DFT results

At the PET-OMat-S (machine-learned potential) level, GeSi2 (P-3m1, trigonal) (+3% biaxial strain in the (0001) plane) shows a mean κ_lat (T = 300 K) of 57.84 W m⁻¹ K⁻¹, a κ_lat ⊥ c at 300 K of 63.97 W m⁻¹ K⁻¹, a lattice thermal conductivity parallel to c (300 K) of 45.58 W m⁻¹ K⁻¹ and a direction-averaged lattice contribution to the thermal conductivity at 300 K with every element isotopically pure of 65.59 W m⁻¹ K⁻¹.

According to DFT-PBEsol, zinc-blende InSb (F-43m, cubic) has a mean κ_lat (T = 300 K) of 13.73 W m⁻¹ K⁻¹ and a direction-averaged lattice contribution to the thermal conductivity at 300 K with every element isotopically pure of 13.81 W m⁻¹ K⁻¹. Experiment gives InSb (F-43m) a thermal conductivity of 18 W/(m K) (zincblende, 298 K).

According to PET-OMAD-S (machine-learned potential), MgZnO2 (P4/nmm, tetragonal) (at 4.5 GPa) has a mean κ_lat (T = 300 K) of 13.17 W m⁻¹ K⁻¹, a κ_lat ⊥ c at 300 K of 13.68 W m⁻¹ K⁻¹, a lattice thermal conductivity parallel to c (300 K) of 12.15 W m⁻¹ K⁻¹ and a direction-averaged lattice contribution to the thermal conductivity at 300 K with every element isotopically pure of 13.47 W m⁻¹ K⁻¹.

At the PET-OMAD-S (machine-learned potential) level, Ga2AlBN4 (P-42m) (-0.75% biaxial strain in the (001) plane) shows a mean κ_lat (T = 300 K) of 83.99 W m⁻¹ K⁻¹, a κ_lat ⊥ c at 300 K of 90.25 W m⁻¹ K⁻¹, a lattice thermal conductivity parallel to c (300 K) of 71.46 W m⁻¹ K⁻¹ and a direction-averaged lattice contribution to the thermal conductivity at 300 K with every element isotopically pure of 91.92 W m⁻¹ K⁻¹.

According to PET-OMat-S (machine-learned potential), zinc-blende BeO has a mean κ_lat (T = 300 K) of 347.8 W m⁻¹ K⁻¹ and a direction-averaged lattice contribution to the thermal conductivity at 300 K with every element isotopically pure of 356.4 W m⁻¹ K⁻¹. Experimentally, BeO (P63mc) has a thermal conductivity of 240 W/(m K) (substrate ceramic).

At the PET-OMat-S (machine-learned potential) level, GaAl2P3 (C222_1, orthorhombic) shows a mean κ_lat (T = 300 K) of 32.16 W m⁻¹ K⁻¹ and a direction-averaged lattice contribution to the thermal conductivity at 300 K with every element isotopically pure of 32.83 W m⁻¹ K⁻¹.

According to PET-MAD-S 1.6+D3(BJ) (machine-learned potential), GaAlN2 (P4/mmm, tetragonal) has a mean κ_lat (T = 300 K) of 24.52 W m⁻¹ K⁻¹, a κ_lat ⊥ c at 300 K of 25.96 W m⁻¹ K⁻¹, a lattice thermal conductivity parallel to c (300 K) of 21.62 W m⁻¹ K⁻¹ and a direction-averaged lattice contribution to the thermal conductivity at 300 K with every element isotopically pure of 24.70 W m⁻¹ K⁻¹.

At the rev-vdW-DF2 level, CdI2-type HfS2 shows a mean κ_lat (T = 300 K) of 11.93 W m⁻¹ K⁻¹, a κ_lat ⊥ c at 300 K of 16.29 W m⁻¹ K⁻¹, a lattice thermal conductivity parallel to c (300 K) of 3.210 W m⁻¹ K⁻¹ and a direction-averaged lattice contribution to the thermal conductivity at 300 K with every element isotopically pure of 12.02 W m⁻¹ K⁻¹.

According to DFT (r2SCAN), Mg3ZnO4 (P-6m2, hexagonal) (+2% uniaxial strain along [11-20]) has a mean κ_lat (T = 300 K) of 29.52 W m⁻¹ K⁻¹, a κ_lat ⊥ c at 300 K of 27.79 W m⁻¹ K⁻¹, a lattice thermal conductivity parallel to c (300 K) of 33.00 W m⁻¹ K⁻¹ and a direction-averaged lattice contribution to the thermal conductivity at 300 K with every element isotopically pure of 30.73 W m⁻¹ K⁻¹.

According to DFT (r2SCAN), Sc2In2GaN5 (R3m) (remark: doubtful) has a mean κ_lat (T = 300 K) of 4.726 W m⁻¹ K⁻¹, a lattice thermal conductivity parallel to c (300 K) of 3.170 W m⁻¹ K⁻¹ and a direction-averaged lattice contribution to the thermal conductivity at 300 K with every element isotopically pure of 4.732 W m⁻¹ K⁻¹.

At the DFT (r2SCAN) level, Mg2Zn3O5 (I-4m2, tetragonal) (at 6 GPa) shows a mean κ_lat (T = 300 K) of 28.59 W m⁻¹ K⁻¹, a κ_lat ⊥ c at 300 K of 34.21 W m⁻¹ K⁻¹ and a direction-averaged lattice contribution to the thermal conductivity at 300 K with every element isotopically pure of 30.90 W m⁻¹ K⁻¹.

According to DFT-PBEsol, fluorite-type SrF2 (remark: doubtful: two programs disagree under PBEsol) has a mean κ_lat (T = 300 K) of 8.710 W m⁻¹ K⁻¹ and a direction-averaged lattice contribution to the thermal conductivity at 300 K with every element isotopically pure of 8.722 W m⁻¹ K⁻¹. Measurements on it find a thermal conductivity of 9.9 W/(m K) (295 K).

At the PET-OMat-S (machine-learned potential) level, MgGa2O4 (R3m) shows a mean κ_lat (T = 300 K) of 14.53 W m⁻¹ K⁻¹, a κ_lat ⊥ c at 300 K of 13.92 W m⁻¹ K⁻¹, a lattice thermal conductivity parallel to c (300 K) of 15.74 W m⁻¹ K⁻¹ and a direction-averaged lattice contribution to the thermal conductivity at 300 K with every element isotopically pure of 14.68 W m⁻¹ K⁻¹. As measured, MgGa2O4 (spinel, Fd-3m) has a thermal conductivity of 16.26 W/(m K) (single crystal, 298 K).

According to DFT (r2SCAN), CuSiPS (R3m, rhombohedral) (remark: doubtful) has a mean κ_lat (T = 300 K) of 16.54 W m⁻¹ K⁻¹, a lattice thermal conductivity parallel to c (300 K) of 12.42 W m⁻¹ K⁻¹ and a direction-averaged lattice contribution to the thermal conductivity at 300 K with every element isotopically pure of 16.76 W m⁻¹ K⁻¹.

According to DFT-PBEsol, B3 MgSe has a mean κ_lat (T = 300 K) of 18.67 W m⁻¹ K⁻¹ and a direction-averaged lattice contribution to the thermal conductivity at 300 K with every element isotopically pure of 19.98 W m⁻¹ K⁻¹.

According to r2SCAN+D3(BJ), HfZrS4 (P-3m1) (2 + 2 superlattice) has a mean κ_lat (T = 300 K) of 9.811 W m⁻¹ K⁻¹, a κ_lat ⊥ c at 300 K of 14.13 W m⁻¹ K⁻¹, a lattice thermal conductivity parallel to c (300 K) of 1.179 W m⁻¹ K⁻¹ and a direction-averaged lattice contribution to the thermal conductivity at 300 K with every element isotopically pure of 9.964 W m⁻¹ K⁻¹.

At the PET-MAD-S 1.6 (machine-learned potential) level, emplectite CuBiS2 (at 4.5 GPa) shows a mean κ_lat (T = 300 K) of 2.884 W m⁻¹ K⁻¹ and a direction-averaged lattice contribution to the thermal conductivity at 300 K with every element isotopically pure of 2.892 W m⁻¹ K⁻¹. Experimentally, CuBiS2 (Pnma) at ambient pressure has a thermal conductivity of 0.5 W/(m K) (300 K).

At the DFT (r2SCAN) level, YInCu2O4 (R-3m, rhombohedral) (2 + 2 superlattice) shows a mean κ_lat (T = 300 K) of 12.07 W m⁻¹ K⁻¹, a κ_lat ⊥ c at 300 K of 11.40 W m⁻¹ K⁻¹, a lattice thermal conductivity parallel to c (300 K) of 13.42 W m⁻¹ K⁻¹ and a direction-averaged lattice contribution to the thermal conductivity at 300 K with every element isotopically pure of 12.17 W m⁻¹ K⁻¹.

According to DFT (r2SCAN), MgZn3O4 (Cmmm, orthorhombic) (-0.8% uniaxial strain along [100]) has a mean κ_lat (T = 300 K) of 10.26 W m⁻¹ K⁻¹ and a direction-averaged lattice contribution to the thermal conductivity at 300 K with every element isotopically pure of 10.39 W m⁻¹ K⁻¹.

According to PET-OMAD-S (machine-learned potential), GaAlB2N4 (R3m, rhombohedral) (at 3 GPa) has a mean κ_lat (T = 300 K) of 43.91 W m⁻¹ K⁻¹, a κ_lat ⊥ c at 300 K of 54.72 W m⁻¹ K⁻¹ and a direction-averaged lattice contribution to the thermal conductivity at 300 K with every element isotopically pure of 46.04 W m⁻¹ K⁻¹.

At the PET-MAD-S 1.6+D3(BJ) (machine-learned potential) level, InAl3N4 (R3m, rhombohedral) shows a mean κ_lat (T = 300 K) of 86.41 W m⁻¹ K⁻¹, a κ_lat ⊥ c at 300 K of 117.0 W m⁻¹ K⁻¹, a lattice thermal conductivity parallel to c (300 K) of 25.19 W m⁻¹ K⁻¹ and a direction-averaged lattice contribution to the thermal conductivity at 300 K with every element isotopically pure of 86.88 W m⁻¹ K⁻¹.

According to PET-MAD-S 1.6 (machine-learned potential), AlGa3N4 (P-43m) has a mean κ_lat (T = 300 K) of 125.3 W m⁻¹ K⁻¹ and a direction-averaged lattice contribution to the thermal conductivity at 300 K with every element isotopically pure of 139.1 W m⁻¹ K⁻¹.

According to DFT-PBEsol, Mg2Hg2ZnSe5 (R3m, rhombohedral) (remark: doubtful) has a mean κ_lat (T = 300 K) of 1.729 W m⁻¹ K⁻¹, a κ_lat ⊥ c at 300 K of 2.177 W m⁻¹ K⁻¹, a lattice thermal conductivity parallel to c (300 K) of 0.832 W m⁻¹ K⁻¹ and a direction-averaged lattice contribution to the thermal conductivity at 300 K with every element isotopically pure of 1.754 W m⁻¹ K⁻¹.

According to DFT (r2SCAN), SnSiO4 (Cmmm, orthorhombic) (+2% uniaxial strain along [001]) (remark: doubtful: two programs disagree under PBEsol) has a mean κ_lat (T = 300 K) of 18.43 W m⁻¹ K⁻¹.